Li8CuTa7O24 (P1)
functional: HSE
calculated E_gap: 1.6 eV

clinopyroxene MgGeO3 (C2/c)
functional: HSE
calculated E_gap: 4.6 eV
expt.: MgGeO3 (Pbca): optical gap = 5.68 eV (polycrystal, 295 K, diffuse reflectance)

triclinic Li24CuNb7O28 (P1, #1)
functional: HSE
calculated E_gap: 1.7 eV

orthorhombic Nb3Ir5 (Cmmm, #65)
functional: r²SCAN
calculated E_gap: 0.0 eV

cubic Li2MgSi (P-43m, #215)
functional: HSE
calculated E_gap: 0.5 eV

chalcopyrite silver thioaluminate
functional: HSE
calculated E_gap: 3.2 eV
expt.: band gap = 3.13 eV (chalcopyrite)

tetragonal ordered In0.5Al0.5Te (I4/mcm, #140)
functional: HSE
calculated E_gap: 0.3 eV

tetragonal Ir4Al (I4/m, #87)
functional: r²SCAN
calculated E_gap: 0.0 eV

Sr3MgZn7 (Cmcm)
functional: HSE
calculated E_gap: 0.0 eV

NaCN2H (Pbcm)
functional: HSE
calculated E_gap: 5.6 eV

B3 zinc monoxide
functional: HSE
calculated E_gap: 2.4 eV
expt.: band gap = 3.27 eV (zinc blende)

cubic Mg2Rh3Si (P4_132, #213)
functional: r²SCAN
calculated E_gap: 0.0 eV